{"compound": "MoVS3Se", "space_group": "Pm", "system": "sheet, 2 layers", "method": "HSE06+D3(BJ)", "calculated band gap [eV]": 0.00}
{"compound": "MgPb4S4Se", "space_group": "C2/m", "system": "As substituting for Se, 1 in 5", "method": "HSE06", "calculated widest gap near the Fermi level [eV]": 0.995, "calculated gap between filled and empty levels [eV]": 0.000}
{"compound": "YRh4Ge2", "space_group": "P42/mnm", "system": "(001) surface, 9.6 Å film", "method": "HSE06", "work function [eV]": 4.36}
{"compound": "Mg2CdHf3N6 (magnesium cadmium hafnium nitride)", "space_group": "P31m", "method": "r2SCAN", "energy of formation [eV/atom]": -1.37}
{"compound": "TaCrGe (tantalum chromium germanide)", "space_group": "P-62m", "method": "PBEsol", "remark": "without LO-TO splitting", "top optical phonon [cm-1]": 351}
{"compound": "intermetallic TiPt", "space_group": "Pnma", "method": "PET-OMAD-S (machine-learned potential)", "volume [Å³/atom]": 15.2, "expt.": "TiPt (Pm-3m): volume 16.26 Å³/atom (diffraction)"}
{"compound": "TiVAl2", "space_group": "P4/mmm", "system": "(110) surface, 3.8 Å film", "method": "PBEsol+DMFT", "largest lasting moment of a d shell in the paramagnet [μB]": 0.673, "largest instantaneous moment of a d shell [μB]": 2.035, "mass enhancement of the quasiparticles": 1.912}
{"compound": "Ti6Si2C", "space_group": "P-62m", "method": "r2SCAN", "density [g/cm³]": 4.640, "mean distance to the nearest neighbour [Å]": 2.468, "lattice constant a [Å]": 6.716, "lattice constant c [Å]": 3.256, "mean distance from Si to its 9 nearest neighbours [Å]": 2.622, "mean distance from C to its 9 nearest neighbours [Å]": 2.410}
{"compound": "Hf3SiN", "system": "(110) thin film, about 10 Å thick, orientation given in the ordered crystal's axes, with zirconium in place of the outermost hafnium", "method": "vdW-DF2", "calculated band gap [eV]": 0.00}
{"compound": "intermetallic Mn3FeCo4", "space_group": "Pmm2", "method": "MEAM (force field)", "shear modulus (Hill average) [GPa]": 56.11, "Young's modulus (Hill average) [GPa]": 152.3, "highest zone-centre vibration of the computed cell [cm⁻¹]": 296.9, "energy of mixing from Mn3Fe5 and Mn3Co5 in the Pmm2 structure [meV/atom]": -36.25, "Poisson's ratio (Hill average)": 0.357, "longitudinal speed of sound in a polycrystal [km/s]": 5.552}
{"compound": "Al2TaNbO8 (aluminum tantalum niobium oxide)", "space_group": "P2", "method": "mBJ", "remark": "doubtful", "hole mass (harmonic mean over directions) [m_e]": 2.005}
{"compound": "Cs2NbCl4I2", "space_group": "I4/mmm", "system": "(100) surface, 7.7 Å film", "method": "r2SCAN", "work function [eV]": 4.38}
{"compound": "Cd7S2Te5", "space_group": "R3m", "system": "neutral Te vacancy (site 4 of 5), 42-atom cell, from the pure elements", "method": "PBEsol", "defect formation energy [eV]": 2.35}
{"compound": "Zr2Ge3SiN8", "space_group": "Imm2", "system": "neutral N vacancy (next to 3 Ge), 28-atom cell, from the pure elements", "method": "PBEsol", "defect formation energy [eV]": 1.30}
{"compound": "intermetallic TiCo", "space_group": "Pm-3m", "system": "rhodium on the cobalt site, substituted fraction x = 1/16", "method": "PBEsol", "lattice constant a [Å]": 2.950, "mean distance from the doped site to its 8 nearest neighbours [Å]": 2.602, "change in volume per atom [%]": 0.987}
{"compound": "intermetallic Ba3Au4Cu2", "space_group": "C2/m", "system": "(010) surface, 6.9 Å slab", "method": "HSE06", "calculated band gap [eV]": 0.00}
{"compound": "RaCoN3 (radium cobalt nitride)", "space_group": "C2/m", "system": "(010) surface, 4.5 Å slab", "method": "r2SCAN", "ionization energy [eV]": 2.42}
{"compound": "MgCd4Se2Te3", "space_group": "Cm", "method": "PBEsol", "transverse speed of sound in a polycrystal [km/s]": 1.619, "elastic Debye temperature [K]": 172.0}
{"compound": "MgMnIn4S8", "space_group": "R3m", "system": "Cl substituting for S (next to 3 In and 1 Mg), 1 in 16", "method": "HSE06", "remark": "not the ground state; doubtful: the moment doesn't fit the electron count, so bands are partly filled on this k-mesh", "calculated widest gap near the Fermi level [eV]": 0.921, "calculated gap between filled and empty levels [eV]": 0.000, "net spin moment of the cell [μB]": 10, "largest spin moment on one atom [μB]": 4.568}
{"compound": "Hf6MnAs2 (hafnium manganese arsenide)", "space_group": "P31m", "system": "neutral antisite manganese on the hafnium sublattice (14-fold site), calculated in a cell of 27 atoms", "method": "PBEsol", "density of states within about 0.4 eV of the Fermi level [states/eV per atom]": 0.813, "spin polarisation near the Fermi level [%]": 0.39, "net spin moment of the cell [μB]": 1.239, "largest spin moment on one atom [μB]": 1.703}
{"compound": "Hf2ZrSnSe8 (hafnium zirconium tin selenide)", "space_group": "P2/m", "system": "neutral vacancy on the selenium sublattice (site 4 of 4), vs. pure elements, 24 atoms/cell", "method": "optB88-vdW", "remark": "doubtful: it includes the strain energy of another functional's geometry", "defect formation energy [eV]": 3.91}
{"compound": "FeIrO4 (iron iridium oxide)", "space_group": "I41md", "method": "HSE06", "density of states within about 0.4 eV of the Fermi level [states/eV per atom]": 0.014, "largest spin moment on one atom [μB]": 1.809}
{"compound": "Al2SbBi", "space_group": "I-42d", "system": "(110) surface, 17.7 Å slab", "method": "r2SCAN+rVV10", "ionization energy [eV]": 4.78}
{"compound": "rhombohedral BaBiO3", "space_group": "R-3", "method": "HISS", "calculated widest gap near the Fermi level [eV]": 1.518, "calculated gap between filled and empty levels [eV]": 1.518}
{"compound": "AuHS", "space_group": "Aem2", "system": "neutral Au vacancy, 48-atom cell, from the pure elements", "method": "HSE06+D3(BJ)", "remark": "doubtful: it includes the strain energy of another functional's geometry", "defect formation energy [eV]": 1.48}
{"compound": "In2Al4As3Sb3", "space_group": "P1", "method": "HISS", "calculated widest gap near the Fermi level [eV]": 1.400, "calculated gap between filled and empty levels [eV]": 1.400}
{"compound": "In7GaAs8 (indium gallium arsenide)", "space_group": "Cmm2", "system": "neutral vacancy on the arsenic sublattice (site 4 of 4), calculated in a cell of 32 atoms", "method": "LDA", "calculated widest gap near the Fermi level [eV]": 0.334, "calculated gap between filled and empty levels [eV]": 0.000}
{"compound": "Sn6CGe5", "space_group": "P1", "system": "Bi substituting for Sn (site 6 of 6), 1 in 12", "method": "HISS", "density of states within about 0.4 eV of the Fermi level [states/eV per atom]": 0.158}
{"compound": "In2Ga2AlSb5 (indium gallium aluminum antimonide)", "space_group": "I-4m2", "system": "(100) surface, 4.4 Å slab", "method": "r2SCAN", "ionization energy [eV]": 5.03}
{"compound": "Fe2Ni7", "space_group": "P-31m", "system": "(0001) surface, 18.1 Å film", "method": "PET-OMat-S (machine-learned potential)", "surface energy [J/m2]": 1.86}
{"compound": "uranium disilicide", "space_group": "I41/amd", "system": "(100) surface, 7.7 Å slab", "method": "r2SCAN+SOC", "surface energy [J/m2]": 1.79}
{"compound": "intermetallic Ta2NbW5", "space_group": "Pmm2", "system": "neutral antisite tungsten on the niobium sublattice, calculated in a cell of 32 atoms", "method": "r2SCAN+SOC", "density of states within about 0.4 eV of the Fermi level [states/eV per atom]": 0.723}